{"formula": "B₄P₃N", "sg": "#215", "xc": "r2SCAN", "bulk modulus K [GPa]": 196}
{"formula": "Y₂GaN₃", "sg": "#156", "xc": "PBE", "bulk modulus K [GPa]": 115}
{"formula": "ZrSeTe", "sg": "#186", "xc": "rVV10", "bulk modulus K [GPa]": 34}
{"formula": "hexagonal WC", "sg": "P-6m2", "xc": "PET-OMat-S (machine-learned potential)", "bulk modulus K [GPa]": 377, "observed": "bulk modulus 439 GPa (hexagonal)"}
{"formula": "Ta₂SrBaO₆", "sg": "#123", "xc": "SevenNet-l3i5 (machine-learned potential)", "bulk modulus K [GPa]": 182}
{"formula": "SnPbBa₂O₆", "sg": "#225", "xc": "SevenNet-l3i5+D3(BJ) (machine-learned potential)", "bulk modulus K [GPa]": 131}
{"formula": "ZnMgO₂", "sg": "#26", "xc": "PBE", "bulk modulus K [GPa]": 121}
{"formula": "cassiterite (SnO₂)", "xc": "PBE", "bulk modulus K [GPa]": 176, "observed": "bulk modulus 212.3 GPa (single crystal, 298 K, ultrasonic pulse superposition)"}
{"formula": "HfSe2", "sg": "Pca21", "xc": "PBE+D3(BJ)", "bulk modulus K [GPa]": 82}
{"formula": "Al₂NP", "sg": "#115", "xc": "MACE-MPA-0 (machine-learned potential)", "bulk modulus K [GPa]": 127}
{"formula": "B2 TiFe", "xc": "PET-OMat-S (machine-learned potential)", "bulk modulus K [GPa]": 183}
{"formula": "In₄Sb₃P", "sg": "#215", "xc": "PET-OMat-S (machine-learned potential)", "bulk modulus K [GPa]": 42}